{"formula": "YInP2", "sg": "R-3m", "case": "(11-20) slab, 6.0 Å thick film", "xc": "PBE", "electron work function [eV]": 4.2}
{"formula": "Nb4AsP3", "sg": "C2", "xc": "AM05", "density of electronic states g(E) within roughly 0.4 eV on either side of the Fermi level [states/eV per atom]": 0.269}
{"formula": "In2GaAs3", "sg": "I-4m2", "case": "(100) surface, 8.4 Å film", "xc": "HSEsol", "theoretical lowest direct band-gap energy E_dir [eV]": 1.503}
{"formula": "MgZn4SeTe4", "sg": "Imm2", "case": "(100) slab, 8.7 Å thick film", "xc": "PBE", "valence band maximum below the vacuum level [eV]": 5.4}
{"formula": "Co2NiSi6", "sg": "I4/mmm", "case": "(100) slab, 3.8 Å thick film", "xc": "PBEsol", "electron work function [eV]": 4.8}
{"formula": "InGaSeTe", "sg": "R3m", "case": "free-standing 2D crystal, 2L", "xc": "PBE+D3", "remark": "doubtful: the gap is so narrow that the bands may be inverted", "hole effective mass mh* harmonically averaged over directions [m0]": 0.236}
{"formula": "IrPd2NiGe2", "sg": "P-4m2", "case": "neutral iridium antisite on the nickel site, supercell size: 24 atoms", "xc": "PBE", "density of electronic states g(E) within roughly 0.4 eV on either side of the Fermi level [states/eV per atom]": 0.469}
{"formula": "InAlN2", "sg": "Pna21", "case": "O substituting for N (site 2 of 2), 12.5% O", "xc": "PBEsol+D3", "theoretical largest spacing between adjacent energy levels near the Fermi level [eV]": 1.282, "theoretical electronic gap between occupied and empty levels [eV]": 0.000, "lab value": "Al0.5In0.5N (alloy, wurtzite, P63mc): optical gap 2.56 eV (film, sputtered on sapphire, degenerate n-type 10^20-10^21 cm-3, Burstein-Moss shifted)"}
{"formula": "CrPI", "sg": "R3m", "case": "free-standing 2D crystal, 1-layer slab", "xc": "LDA", "remark": "doubtful: it includes the strain energy of another functional's geometry", "formation energy [eV per atom]": 0.1}
{"formula": "MoSiAs", "sg": "P4/nmm", "case": "antimony at the silicon position, 1 of 8 replaced", "xc": "MS2", "remark": "doubtful: it includes the strain energy of another functional's geometry", "ΔE_sub [eV]": 2.0}
{"formula": "rock-salt ZnO", "case": "neutral interstitial hydrogen atom, 32-atom supercell, Zn-rich conditions", "xc": "PBE+D4", "remark": "doubtful: it includes the strain energy of another functional's geometry", "energy of formation [eV]": 2.0}
{"formula": "WMo2S3Se3", "sg": "Cm", "xc": "r²SCAN+D3(BJ)", "formation energy [eV per atom]": -0.9}
{"formula": "Ti3TaNi2Al6", "sg": "P2/m", "case": "(100) slab, 13.5 Å thick film", "xc": "SevenNet-0 (machine-learned potential)", "γ_surf [J m⁻²]": 1.4}
{"formula": "Ru3Pt", "sg": "Pm-3m", "case": "neutral ruthenium antisite on the platinum site, 32-atom supercell, Pt-rich conditions", "xc": "PBE", "remark": "doubtful", "energy of formation [eV]": 0.2}
{"formula": "WMoCuAl5", "sg": "P4/mmm", "case": "neutral vacancy on the copper sublattice, 32-atom supercell, referenced to the pure elements", "xc": "MACE-MPA-0 (machine-learned potential)", "energy of formation [eV]": 1.3}
{"formula": "MgZnGe2O6", "sg": "R3", "xc": "HSE06@PBE", "theoretical largest spacing between adjacent energy levels near the Fermi level [eV]": 4.836, "theoretical electronic gap between occupied and empty levels [eV]": 4.836}
{"formula": "Zn3Ge", "sg": "I4/mmm", "case": "(100) surface, 8.1 Å film", "xc": "PBEsol", "remark": "doubtful", "density of electronic states g(E) within roughly 0.2 eV on either side of the Fermi level [states/eV per atom]": 0.373}
{"formula": "InAl4", "sg": "I4/mmm", "case": "(110) slab, 8.5 Å thick film", "xc": "PBEsol", "remark": "doubtful", "density of electronic states g(E) within roughly 0.2 eV on either side of the Fermi level [states/eV per atom]": 0.476}
{"formula": "Ag2MnSiO4", "sg": "P-3m1", "case": "Pb substituting for Ag, under +3% of biaxial strain in the (0001) plane (on the ordered crystal's own axes), 25% Pb", "xc": "PBEsol", "density of electronic states g(E) within roughly 0.4 eV on either side of the Fermi level [states/eV per atom]": 0.247, "spin polarization ratio near the Fermi energy [%]": -52.59, "net μ_spin per cell [Bohr magnetons]": 5.469, "maximum atom-resolved spin moment [Bohr magnetons]": 2.628}
{"formula": "CsKAgInCl6", "sg": "F-43m", "xc": "PBEsol", "theoretical VBM–CBM gap [eV]": 0.8}
{"formula": "Cs2MoTlF6", "sg": "Fm-3m", "xc": "r²SCAN+D3(BJ)", "maximum atom-resolved spin moment [Bohr magnetons]": 1.706}
{"formula": "Cd5HgTe6", "sg": "P3m1", "case": "neutral vacancy on the cadmium sublattice (site 5 of 5), supercell size: 36 atoms", "xc": "PBE", "average nearest-neighbor outward relaxation at the defect site [angstrom]": -0.201, "max. displacement of host atoms [angstrom]": 0.266}
{"formula": "AuPdSn2", "case": "(11-20)-oriented slab, ca. 8 Å thick, outermost tin exchanged for indium", "xc": "PBEsol", "electron work function [eV]": 4.3}
{"formula": "cubic SrNbO3", "xc": "r2SCAN", "density of electronic states g(E) within roughly 0.4 eV on either side of the Fermi level [states/eV per atom]": 0.244, "modulus of rigidity (Hill average) [GPa]": 89.91, "Young's modulus (Voigt–Reuss–Hill average) [GPa]": 233.0, "C11 [GPa]": 375.5, "C12 [GPa]": 97.67, "C44 [GPa]": 66.71}
{"formula": "ZrGeSb", "sg": "P4/nmm", "case": "(101) surface, 3.5 Å film", "xc": "PBEsol", "avg. NN distance rNN [angstrom]": 2.724, "separation of the film's two opposite outermost atomic planes [angstrom]": 2.394, "shortest interatomic contact [angstrom]": 2.453}
{"formula": "RuNiGe2", "sg": "P21", "case": "(001) slab, 14.2 Å thick film", "xc": "PBE", "electron work function [eV]": 4.5}
{"formula": "CsRbLiInCl6", "sg": "R3m", "xc": "vdW-DF", "electron effective mass [m0]": 0.82}
{"formula": "cubic BAs", "sg": "F-43m", "case": "(110) slab, 11.8 Å thick film", "xc": "PBEsol", "valence band maximum below the vacuum level [eV]": 5.1}
{"formula": "Ga2Te5", "sg": "I4/m", "xc": "PBEsol", "lattice parameter a [angstrom]": 7.870, "lattice parameter c [angstrom]": 6.811, "density [g/cm3]": 6.120, "avg. NN distance rNN [angstrom]": 2.703, "mean interatomic distance between gallium and its 4 nearest neighbouring atoms [angstrom]": 2.652, "lab value": "a = 7.913, c = 6.848 Å (X-ray diffraction), density 5.85 g/cm³ (tetragonal)"}
{"formula": "Sn4AsS2Cl", "sg": "Pm", "xc": "LDA", "formation energy [eV per atom]": -0.5}
{"formula": "MoSnS4", "sg": "P-6m2", "case": "Ta substituting for Sn, 1 in 4", "xc": "r²SCAN+D3(BJ)", "lattice parameter a [angstrom]": 3.352, "lattice parameter c [angstrom]": 12.23, "⟨dNN⟩ (dopant site, 6-fold coordination) [angstrom]": 2.438, "ΔV_atom/V_atom [%]": -1.012}
{"formula": "In4TeSeS2", "sg": "Cm", "case": "free-standing 2D crystal, 1-layer slab", "xc": "LDA", "hole effective mass mh* harmonically averaged over directions [m0]": 0.258}